Computed values

a Pourbaix diagram (r2SCAN, with tabulated energies of ions and oxides) predicts that rhombohedral SrSb3O6 (R-3, No. 148) (pH: 7) has a Gibbs free energy relative to the stable Pourbaix phases at 1.23 V and pH 7 of 0.69 eV atom⁻¹, a fraction of non-O, non-H atoms dissolved or released as gas at pH 7 and 1.23 V of 25 % and a volume ratio of oxygen-containing solid products to the parent phase at pH 7 and 1.23 V of 0.9. PBE0 predicts that orthorhombic CsMgPdF5 (Imma, No. 74) has a cell volume per atom of 16.6 Å3/atom. r2SCAN+rVV10 gives hexagonal boron nitride (P6_3/mmc, No. 194) a density of 2.17 g/cm3, a decomposition energy (negative if stable) of 14 meV/atom and a cohesive energy of 6.94 eV atom⁻¹. In the lab, it shows a density of 2.27 g/cm³ (h-BN) and a cohesive energy of 6.6 eV per atom (hexagonal). r2SCAN+rVV10 gives tetragonal Hg2GeSe4 (I-4, No. 82) a net magnetic moment μ of 0.00 μB/atom. r2SCAN+rVV10 gives orthorhombic CuHg2AlTe4 (Pmn2_1, No. 31) a κph,a (300 K, r2SCAN BTE) of 1.38 W/m·K, a b-axis lattice thermal conductivity at room temperature from the Boltzmann transport equation with r2SCAN of 0.83 W/m·K, a c-axis κ_lat at room temperature from first-principles Boltzmann transport (r²SCAN) of 1.02 W/m·K, a phonon mean free path at which the normalized cumulative κL reaches 0.5 (BTE with r2SCAN, T = 300 K) of 59.4 nm, an isotope-pure κph at room temperature, averaged over directions (BTE, r2SCAN) of 1.08 W/m·K and a Γ_4ph/Γ_total of heat-carrying phonons at room temperature (r2SCAN, BTE) of 26.0 %. AMSET without the carriers' screening of phonons (r2SCAN's bands fitted to HSE06's, with spin-orbit coupling) predicts that monoclinic LaGaSe2 (Pm, No. 6) has a polar optical phonon (POP) fraction of intrinsic hole scattering at 600 K of 97 %, an AMSET p-type PF_best/PF_worst at 600 K and the optimal doping for the best axis of 2.3, a (S²σ)_max for hole doping along the highest-PF axis (AMSET, T = 600 K) of 17.8 μW/(cm K²), an AMSET-predicted p-type electrical conductivity at a carrier density of 10¹⁹ cm⁻³ and T = 600 K of 53 S/cm and a μh (p = 10¹⁹ cm⁻³, 600 K, AMSET) of 33 cm² V⁻¹ s⁻¹. Boltzmann equation in PET-OMat, on a structure that the potential relaxed and DFT didn't, with Mg's mass set to 54.9 predicts that tetragonal Mg3As2O8 (I-4, No. 82) (temperature: 300, mass of: Mg, mass: 54.9) has a MLIP-BTE ⟨κl⟩ at room temperature with one element assigned a different mass of 2.71 W/m·K, a lattice thermal conductivity along the most conductive direction at room temperature from the Boltzmann transport equation (machine-learned potential, atomic mass of one element changed) of 3.11 W/m·K, a lowest directional κL at room temperature from the phonon Boltzmann transport equation using a machine-learning interatomic potential, with one element's mass modified of 1.91 W/m·K, a ratio of κph along the most conductive direction to that along the least conductive at room temperature with one element assigned a different mass (Boltzmann transport, ML force field) of 1.63, an average isotopically pure lattice thermal conductivity at room temperature (BTE, machine-learning potential, atomic mass of one element changed) of 2.72 W/m·K and a mean relative phonon linewidth at room temperature (BTE, machine-learning potential, one element's mass changed) of 2.49 %. DFT (r2SCAN) gives Cd3Te2S (Cc) (temperature: 300) a r2SCAN-BTE phonon thermal conductivity at room temperature, maximised over all directions of 3.80 W/m·K, an isotope-pure κph at room temperature, averaged over directions (BTE, r2SCAN) of 3.61 W/m·K, a Γ_4ph/Γ_total of heat-carrying phonons at room temperature (r2SCAN, BTE) of 21.1 %, a phonon mean free path at which the normalized cumulative κL reaches 0.5 (BTE with r2SCAN, T = 300 K) of 173.4 nm, a κph,a (300 K, r2SCAN BTE) of 3.64 W/m·K and a b-axis lattice thermal conductivity at room temperature from the Boltzmann transport equation with r2SCAN of 3.42 W/m·K. Boltzmann equation in r2SCAN predicts that tetragonal zinc carbodiimide (I-42d, No. 122) has a wave-like tunneling fraction of the lattice thermal conductivity at room temperature from the Boltzmann transport equation with r2SCAN of 7.37 %, a ratio of largest to smallest principal lattice thermal conductivity at room temperature from the phonon Boltzmann equation at the r²SCAN level of 1.20, a worst-direction phonon thermal conductivity kph at room temperature (Boltzmann transport, r2SCAN) of 5.95 W/m·K, a mean relative phonon linewidth at room temperature (BTE, r2SCAN) of 2.37 % and a directionally averaged lattice contribution to the thermal conductivity at room temperature (DFT, r2SCAN) of 6.3 W/m·K. DFT (r2SCAN) predicts that cubic Sc2CoIn (Fm-3m, No. 225) has a cell volume per atom of 19.4 Å3/atom. r2SCANh predicts that trigonal AlGeO3 (P-31m, No. 162) has a net magnetic moment μ of 0.00 μB/atom. HSE06+D3 gives rhombohedral Ge5Te6 (R-3m, No. 166) (remark: without scattering by electrons; metallic, and in good metals electrons carry most of the heat; the lattice part leaves out scattering by electrons, so may be too high) a charge-carrier thermal conductivity LσT at room temperature calculated with r²SCAN of 6.90 W/m·K and an average lattice thermal conductivity without isotope scattering at room temperature from the Boltzmann transport equation using HSE06 of 3.00 W/m·K. DFT (r2SCAN) gives ScTiAs (P4/nmm) a K0 of 114 GPa. Boltzmann equation in r2SCAN gives Ca3Ta2O8 (I41/a) a wave-like tunneling fraction of the lattice thermal conductivity at room temperature from the Boltzmann transport equation with r2SCAN of 35.98 % and a mean relative phonon linewidth at room temperature (BTE, r2SCAN) of 3.54 %. DFT (r2SCAN) predicts that YCuS2 (P63/mmc) has a density of 3.53 g/cm3, a decomposition energy (negative if stable) of 88 meV/atom and a cohesive energy of 5.00 eV atom⁻¹. r2SCAN+rVV10 predicts that monoclinic Th5As4Te (C2/m, No. 12) has a K0 of 102 GPa. DFT (r2SCAN) predicts that eta-W3Ni3C has a density of 14.75 g/cm3, a decomposition energy (negative if stable) of 74 meV/atom, a cohesive energy of 6.51 eV atom⁻¹ and a density of states at the Fermi level of 0.85 per eV per atom. r2SCAN+rVV10 predicts that Sn5Se6 (C2/m) has a shear modulus of 21 GPa and a modulus of elasticity in tension of 55 GPa. r2SCAN+rVV10 predicts that monoclinic YSc3O6 (P2_1/m, No. 11) has a K0 of 187 GPa. Boltzmann equation in r2SCAN gives Bi2Al4O9 (Pbam) a wave-like tunneling fraction of the lattice thermal conductivity at room temperature from the Boltzmann transport equation with r2SCAN of 5.66 %, a ratio of largest to smallest principal lattice thermal conductivity at room temperature from the phonon Boltzmann equation at the r²SCAN level of 1.23, a lattice thermal conductivity along the least conductive direction at room temperature (r2SCAN) of 7.72 W/m·K, a mean relative phonon linewidth at room temperature (BTE, r2SCAN) of 1.19 % and an average lattice thermal conductivity at room temperature from the Boltzmann transport equation with r2SCAN of 8.77 W/m·K. DFT (r2SCAN) gives the (102) face of tetragonal MgSb (P4/nmm, No. 129) a surface energy σ of 0.15 J/m^2. hybrid DFT (HSE06) gives SnAsN3 (P21) a 300 K lattice thermal conductivity (LTC) along a from the Peierls–Boltzmann equation using HSE06 of 10.80 W/m·K, a phononic thermal conductivity κph parallel to the crystallographic b axis at room temperature from the BTE at the HSE06 level of 12.12 W/m·K, a component of the lattice thermal conductivity tensor along c at room temperature (DFT-HSE06, BTE) of 9.95 W/m·K, a MFP below which phonons contribute 50% of κ_lat at room temperature (HSE06, BTE) of 128.3 nm, an average lattice thermal conductivity without isotope scattering at room temperature from the Boltzmann transport equation using HSE06 of 11.42 W/m·K and a four-phonon scattering fraction for heat-carrying phonons at room temperature (BTE, HSE06) of 15.2 %. hybrid DFT (HSE06) gives tetragonal RbLaSi(CN2)4 (I-4, No. 82) a calculated band-gap energy of 5.79 eV. Meep, on r2SCAN with the gap of HSE06 gives monoclinic InGa3O6 (Cm, No. 8) a wire grid polariser extinction ratio (ER) at 193 nm of 8.9 dB and a WGP transmittance T at λ = 193 nm of 58 %.